Calculated properties

- ordered Ga0.4Al0.6As (Cm), ε_[100] = -0.8%, uniaxial: DFT-LDA strain energy 0.581 meV/atom, σ (uniaxial, tension positive) -1.046 GPa
- InSbSTe2 (C2/m): r²SCAN+D3(BJ) theoretical energy band gap 0.50 eV
- K2Pd3Te4 (Fmmm): HLE17 theoretical energy band gap 0.51 eV
- Mg3Zr2 (R-3m): SevenNet-l3i5 (machine-learned potential) (remark: without LO-TO splitting) highest phonon wavenumber at q = 0 (without LO–TO splitting) 237 cm⁻¹
- ZrMo3CN3 (P3m1): PBEsol+DMFT theoretical energy band gap 0.00 eV
- ordered Hf0.5Zr0.5S0.75Se1.25 (P3m1): r²SCAN+D3(BJ) lowest optical-branch frequency at the BZ center (negative for an imaginary mode) 15.48 cm⁻¹
- BaAuAs (P-6m2): HSE12 V/N 27.5 A^3/atom
- ordered Ge0.25Si0.75 (P-4m2): sX-LDA theoretical energy band gap 0.64 eV
- zinc-blende AlSb, ε_[110] = -1%, uniaxial: DFT (PBEsol) V/N 29.0 A^3/atom [measured: unstrained AlSb (F-43m): volume 28.86 Å³/atom (diffraction)]
- MnO (R3m): HSE06 hybrid DFT theoretical energy band gap 1.41 eV [measured: MnO (Fm-3m): band gap 3.6 eV]
- Ba3Ti2S7 (I4/mmm), at 0.5 GPa: DFT (PBEsol) lowest optical-branch frequency at the BZ center (negative for an imaginary mode) 30.62 cm⁻¹
- CaCuPN (P4/nmm): MACE-MPA-0 (machine-learned potential) (remark: without LO-TO splitting) highest phonon wavenumber at q = 0 (without LO–TO splitting) 974 cm⁻¹
- Rb2SrCdAs2 (P-4m2): DFT-LDA V/N 30.7 A^3/atom
- BaMgPdCd (R3m): HSEsol lowest optical-branch frequency at the BZ center (negative for an imaginary mode) 58.83 cm⁻¹
- V2Ag5Au3 (Amm2): BEEF-vdW (remark: doubtful: the cells may be in different spin or electronic states, so their differences needn't come from the stated change) electronic DOS in a window of about ±0.4 eV centered on the Fermi energy 0.684 states/eV per atom
- SrCa2O3 (P-3m1): SOGGA11 elastic tensor component C13 38.24 GPa, elastic tensor component C33 162.7 GPa, elastic tensor component C44 54.94 GPa, Poisson's ratio from the Hill-averaged bulk and shear moduli 0.212, longitudinal wave speed cL in a polycrystal 6.373 km/s, vt (polycrystal) 3.852 km/s
- CsVOBrCl3 (P1): r2SCAN meta-GGA (remark: without LO-TO splitting) highest phonon wavenumber at q = 0 (without LO–TO splitting) 1064 cm⁻¹
- YCo2BSi (I4mm), lattice parameters set to ScCo2BSi values: DFT (PBEsol) ρλ product along [001] 7.393 10⁻¹⁶ Ω m²
- MgZr2Rh (P4mm): PET-OMAD-S (machine-learned potential) GH 46.39 GPa, E_VRH 118.5 GPa, elastic tensor component C11 155.3 GPa, elastic tensor component C12 72.84 GPa, elastic tensor component C13 62.14 GPa, elastic tensor component C33 109.5 GPa
- ZrTiAs2 (P63mc): DFT (PBEsol) theoretical energy band gap 0.00 eV
- Ga4Se3STe2 (Cm): r2SCAN meta-GGA V/N 28.4 A^3/atom
- HfNbO4 (I-4m2), at 4 GPa: PBEsol+DMFT theoretical energy band gap 0.00 eV
- Ag2SnCl6 (R-3): DFT (PBEsol) static dielectric constant 6.1
- ordered Sc0.2Ga0.2Al0.6N (Imm2): HSE06 hybrid DFT theoretical energy band gap 3.76 eV
- Ba2ZnF6 (P-3m1): SevenNet-0+D3(BJ) (machine-learned potential) bulk modulus K 73 GPa
- CaZnSn (P63/mmc): DFT (PBEsol) electronic DOS in a window of about ±0.2 eV centered on the Fermi energy 0.228 states/eV per atom, orientationally averaged unscreened plasma frequency 3.093 eV, Drude plasma frequency for light polarized in the basal plane 3.232 eV, c-axis unscreened plasma energy 2.796 eV, direction-averaged ρλ 36.86 10⁻¹⁶ Ω m², basal-plane resistivity scaling figure of merit (ρ0λ) 34.61 10⁻¹⁶ Ω m²
- wurtzite ZnO, ε_[1-100] = +0.5%, uniaxial: r2SCAN meta-GGA (remark: without LO-TO splitting) highest phonon wavenumber at q = 0 (without LO–TO splitting) 543 cm⁻¹ [measured: unstrained ZnO (P63mc): highest zone-centre phonon 551.7 cm⁻¹ (single crystal, 10 K, inelastic neutron scattering)]
- Nb2VRh (P4/mmm): DFT-LDA (remark: without LO-TO splitting) highest phonon wavenumber at q = 0 (without LO–TO splitting) 275 cm⁻¹
- Ti2HfC (P63/mmc): HSE06 hybrid DFT lowest optical-branch frequency at the BZ center (negative for an imaginary mode) 37.83 cm⁻¹
- LaNiAl (P4/nmm): DFT (PBEsol) V/N 19.1 A^3/atom
- Zr5Mo (C2/m): MACE-MPA-0 (machine-learned potential) lowest optical-branch frequency at the BZ center (negative for an imaginary mode) 56.81 cm⁻¹
- Ti5TaAu2 (P-4m2): r2SCAN meta-GGA volumetric mass density 10.18 g cm⁻³, avg. NN distance rNN 2.618 Å, lattice parameter along the a axis 5.095 Å, c lattice constant 5.118 Å, ⟨d⟩ from the Ta site to its 14 NNs 2.964 Å